Calculated properties

K2NaMoF6 [Fm-3m]; r2SCAN+U; computed least direct gap 4.50 eV
tetragonal WOBr4 [I4]; GGA-PBE; density 4.35 g/cm³; energy above competing phases -26 meV/atom; cohesive energy 3.75 eV/atom
Ge3O4F4 [Pm]; r2SCAN+rVV10; bulk modulus 49 GPa
HgSe6Br2 [C2/m]; r2SCAN+rVV10; formation energy -0.16 eV/atom
monoclinic PdSeS [Pc]; vdW-DF3-opt2; volume 20.4 Å³/atom
monoclinic NaCrF3 [C2/c]; r2SCAN+U; volume 13.1 Å³/atom
tetragonal Cs3MnO4 [I-42m]; GGA-PBE; largest atomic moment 1.38 μB; magnetisation 0.00 T; lead of parallel spins over the best other order -1 meV per magnetic atom
tetragonal Cs2CoMnO4 [I-4]; r2SCAN+rVV10; magnetic moment 0.00 μB/atom
hexagonal CsMoBr3 [P-6m2]; r2SCAN+rVV10 (remark: the magnetic order is undecided); largest atomic moment 0.70 μB; magnetisation 0.00 T; lead of parallel spins over the best other order 0.0 meV per magnetic atom
triclinic C8H10S2 [P1]; r2SCAN+D4; formation energy -0.04 eV/atom
BePtTe3 [R-3]; r2SCAN+rVV10; density 7.61 g/cm³; energy above competing phases 178 meV/atom; cohesive energy 3.74 eV/atom; states at Fermi level 0.17 per eV per atom
β′-AuZn; r²SCAN; density 13.96 g/cm³; energy above competing phases 10 meV/atom; cohesive energy 2.67 eV/atom; states at Fermi level 0.23 per eV per atom
orthorhombic PdS2 [Pbca]; r2SCAN+rVV10; magnetic moment 0.00 μB/atom
cubic Y6NiAl2 [Fm-3m]; r²SCAN; volume 27.6 Å³/atom
tetragonal Ag3Mo3F22 [P4/m]; r2SCAN+U; magnetic moment 0.04 μB/atom
MnRuSb [F-43m]; r²SCAN; density 8.22 g/cm³; energy above competing phases 60 meV/atom; cohesive energy 4.20 eV/atom; states at Fermi level 0.50 per eV per atom
orthorhombic K3CrMn2P3 [Pmmn]; r²SCAN; magnetic moment 0.00 μB/atom
monoclinic Cs2Be2O(P2O7) [C2/m]; r2SCAN+rVV10; shear modulus 47 GPa; Young's modulus 115 GPa
rhombohedral KWF7 [R3m]; HSE06; computed band gap 6.52 eV
FeSnF6 [R-3]; GGA-PBE; largest atomic moment 3.45 μB; magnetisation 0.38 T; size of the spin polarisation at Fermi level 92 %; lead of parallel spins over the best other order 6 meV per magnetic atom
tetragonal PbF2 [P4/nmm]; r2SCANh; volume 15.5 Å³/atom [measured: PbF2 (Fm-3m): volume = 17.38 Å³/atom (diffraction)]
tetragonal Be(H2PO2)2 [P4_12_12]; HSE06; computed band gap 7.52 eV
orthorhombic Sr4Mn3O9 [Imm2]; r2SCAN+U; density 5.19 g/cm³; energy above competing phases 38 meV/atom
hexagonal Tc3Ru [P6_3/mmc]; r²SCAN; shear modulus 169 GPa; Young's modulus 431 GPa
rhombohedral La8Mg3NiMn4O24 [R-3]; r2SCAN+rVV10; formation energy -3.18 eV/atom
rhombohedral MgTiNi2Sb2 [R3m]; r²SCAN; computed band gap 0.20 eV [measured: MgTiNi2Sb2 (alloy, F-43m): band gap = 0.22 eV (thermal activation of electrical conductivity)]
orthorhombic Fe2O(AsO4) [Pnnm]; r2SCAN+U; largest atomic moment 3.87 μB; magnetisation 0.00 T; lead of parallel spins over the best other order -74 meV per magnetic atom
tetragonal CsF3 [I-42d], NM calculation; r²SCAN; volume 26.6 Å³/atom
rhombohedral CdCr3O6 [R3]; r²SCAN; largest atomic moment 2.27 μB; magnetisation 0.00 T; lead of parallel spins over the best other order -6 meV per magnetic atom
CsAlF3 [Fm-3m]; HSE06; computed band gap 5.07 eV
cubic Ba2NiIrO6 [Fm-3m]; GGA-PBE; density 7.79 g/cm³; energy above competing phases 48 meV/atom; cohesive energy 5.07 eV/atom
trigonal EuB2O3F2 [P321]; r²SCAN; density 5.56 g/cm³; energy above competing phases 66 meV/atom; cohesive energy 6.21 eV/atom